Calculated properties

| crystal | space group | case | method | remark | result | measured |
|---|---|---|---|---|---|---|
| titanous chloride (TiCl<sub>3</sub>) | - | Sn on the Ti site (Sn<sub>Ti</sub>) in a sheet, 25% Sn substitution | DFT (PBE) | - | calculated widest gap in the density of states around E<sub>F</sub> 1.117 eV; calculated gap between the highest occupied and lowest unoccupied levels 0.076 eV | - |
| Al<sub>4</sub>InSb<sub>5</sub> | P1, #1 | neutral Al vacancy (V<sub>Al</sub>) (site 3 of 4), supercell size: 30 atoms | DFT (r2SCAN) | - | calculated widest gap in the density of states around E<sub>F</sub> 0.739 eV; calculated gap between the highest occupied and lowest unoccupied levels 0.000 eV | - |
| Pb<sub>6</sub>SeTe<sub>5</sub> | P-3m1, #164 | - | AM05 | - | calculated widest gap in the density of states around E<sub>F</sub> 0.757 eV; calculated gap between the highest occupied and lowest unoccupied levels 0.757 eV | - |
| Ga<sub>2</sub>In<sub>2</sub>Se<sub>3</sub>Te | P3m1, #156 | neutral Se vacancy (V<sub>Se</sub>) (site 1 of 3), supercell size: 32 atoms | r2SCAN0 | - | calculated widest gap in the density of states around E<sub>F</sub> 1.401 eV; calculated gap between the highest occupied and lowest unoccupied levels 1.401 eV | - |
| scheelite-type BaWO4 | I41/a | Sr substituting for Ba, 1 in 4 | DFT (PBE) | - | calculated widest gap in the density of states around E<sub>F</sub> 4.552 eV; calculated gap between the highest occupied and lowest unoccupied levels 4.552 eV | - |
| Ge<sub>5</sub>N<sub>8</sub>Si | Pm, #6 | neutral Ge vacancy (V<sub>Ge</sub>) (site 2 of 5), supercell size: 28 atoms | HSE03 | - | calculated widest gap in the density of states around E<sub>F</sub> 1.510 eV; calculated gap between the highest occupied and lowest unoccupied levels 0.000 eV; net spin magnetization integrated over the cell 3.999 μB; maximum spin magnetic moment on a single atom 0.792 μB | - |
| α-cristobalite silicon(IV) oxide | P4<sub>1</sub>2<sub>1</sub>2, #92 | Ga on the Si site (Ga<sub>Si</sub>), 1 out of 8 | DFT (PBE) | - | calculated widest gap in the density of states around E<sub>F</sub> 5.235 eV; calculated gap between the highest occupied and lowest unoccupied levels 0.000 eV | undoped SiO2 (phase not stated): band gap = 9.0 eV (300 K) |
| VCoSi | I-4m2 | under -1% of biaxial strain in the (001) plane (on the ordered crystal's own axes) | DFT (PBEsol) | - | calculated widest gap in the density of states around E<sub>F</sub> 0.484 eV; calculated gap between the highest occupied and lowest unoccupied levels 0.484 eV | - |
| Hf<sub>2</sub>O<sub>8</sub>SiSn | I-4m2, #119 | Zr on the Hf site (Zr<sub>Hf</sub>) (4-fold site), 1 out of 4 | DFT (PBEsol) | - | calculated widest gap in the density of states around E<sub>F</sub> 3.485 eV; calculated gap between the highest occupied and lowest unoccupied levels 3.485 eV | - |
| K3Ta2NbO9 | P-3m1 | neutral O vacancy (next to 2 Ta), 30-atom cell | DFT (PBE) | doubtful: the moment doesn't fit the electron count, so bands are partly filled on this k-mesh | calculated widest gap in the density of states around E<sub>F</sub> 1.937 eV; calculated gap between the highest occupied and lowest unoccupied levels 0.000 eV | - |
| AlBN<sub>2</sub> | R3m, #160 | neutral Al vacancy (V<sub>Al</sub>) (site 2 of 2), supercell size: 32 atoms | DFT (PBE) | - | calculated widest gap in the density of states around E<sub>F</sub> 2.590 eV; calculated gap between the highest occupied and lowest unoccupied levels 0.000 eV | - |
| AlGa<sub>2</sub>N<sub>3</sub> | P3m1, #156 | - | HSEsol | - | calculated widest gap in the density of states around E<sub>F</sub> 3.912 eV; calculated gap between the highest occupied and lowest unoccupied levels 3.912 eV | AlGa2N3 (alloy, P63mc): band gap = 4.09 eV (film, photoluminescence peak) |
| HgZnSeSO8 | Pm | - | HSE06@PBE | - | calculated widest gap in the density of states around E<sub>F</sub> 3.581 eV; calculated gap between the highest occupied and lowest unoccupied levels 3.581 eV | - |
| Cd3SSeTe | P3m1 | - | hybrid DFT (HSE06) | - | calculated widest gap in the density of states around E<sub>F</sub> 0.877 eV; calculated gap between the highest occupied and lowest unoccupied levels 0.877 eV | - |
| Cd<sub>2</sub>SeTe | R3m, #160 | - | HSE06@PBE | - | calculated widest gap in the density of states around E<sub>F</sub> 0.841 eV; calculated gap between the highest occupied and lowest unoccupied levels 0.841 eV | - |
| Ge4STe3 | Cm | - | DFT (r2SCAN) | - | calculated widest gap in the density of states around E<sub>F</sub> 0.327 eV; calculated gap between the highest occupied and lowest unoccupied levels 0.327 eV | - |